First-principles data

| Compound | Symmetry | Method | Result | experiment |
|---|---|---|---|---|
| orthorhombic CrNa₂O₄ | - | PBE+U | theoretical smallest direct gap 2.77 eV | - |
| FeCuRb₂Cl₆ | R-3m | r²SCAN+rVV10 | theoretical smallest direct gap 0.19 eV | - |
| TlSe-type InTlS₂ | - | r²SCANh | theoretical smallest direct gap 1.69 eV; ρ_calc 6.11 g/cc | InTlS2 (monoclinic layered, C2/c): smallest direct gap 2.28 eV (300 K, optical measurements) |
| PtFeBa₂O₆ | R-3m | r2SCAN | theoretical smallest direct gap 0.39 eV | - |
| delafossite YCuO2 | R-3m | HSE06 | theoretical smallest direct gap 4.02 eV | - |
| Ni₃RbO₆ | P6₃/mcm | r²SCAN+rVV10 | theoretical smallest direct gap 0.36 eV | - |
| MoFe₂Na₂O₅ | P-1 | r²SCAN+U | theoretical smallest direct gap 0.82 eV | - |
| SnMgP₂ | P4₁2₁2 | HSE06 | theoretical smallest direct gap 2.13 eV | - |